Simulation summary

Within PBE+D3(BJ), 2H-SnS2 [P-3m1] (-1.2% biaxial strain in the (0001) plane) (remark: without LO-TO splitting) is found to have a highest optical phonon frequency at Γ of 343 cm-1. As measured, unstrained SnS2 (P-3m1) has a highest zone-centre phonon of 339 cm⁻¹ (single crystal, room-temperature far-infrared reflectivity).
Within PET-OMat-S (machine-learned potential), Hf1 N4 Nb2 Ti1 [P2/m] (remark: without LO-TO splitting) is found to have a highest optical phonon frequency at Γ of 563 cm-1.
Sc1 Sn1 Y1 [I4/mmm] was studied in PET-OMat-S (machine-learned potential) (remark: without LO-TO splitting), where its highest optical phonon frequency at Γ equals 219 cm-1.
L10 FePt [P4/mmm] (+1.6% biaxial strain in the (001) plane) was studied in SevenNet-0 (machine-learned potential) (remark: without LO-TO splitting), where its highest optical phonon frequency at Γ equals 146 cm-1.
ordered Hg0.5Zn0.5Te [R3m] was studied in PET-MAD-S 1.6 (machine-learned potential) (remark: without LO-TO splitting), where its highest optical phonon frequency at Γ equals 173 cm-1.
Within MACE-MPA-0 (machine-learned potential), C4 Si3 Ti1 [P3m1] (remark: without LO-TO splitting) is found to have a highest optical phonon frequency at Γ of 788 cm-1.
Within PW91, La1 Pt2 Zn1 [P4/mmm] (remark: without LO-TO splitting) is found to have a highest optical phonon frequency at Γ of 178 cm-1.
Within PET-MAD-S 1.6 (machine-learned potential), alpha-Ti [P63/mmc] (+2.4% biaxial strain in the (0001) plane, other dimensions held) (remark: without LO-TO splitting) is found to have a highest optical phonon frequency at Γ of 178 cm-1.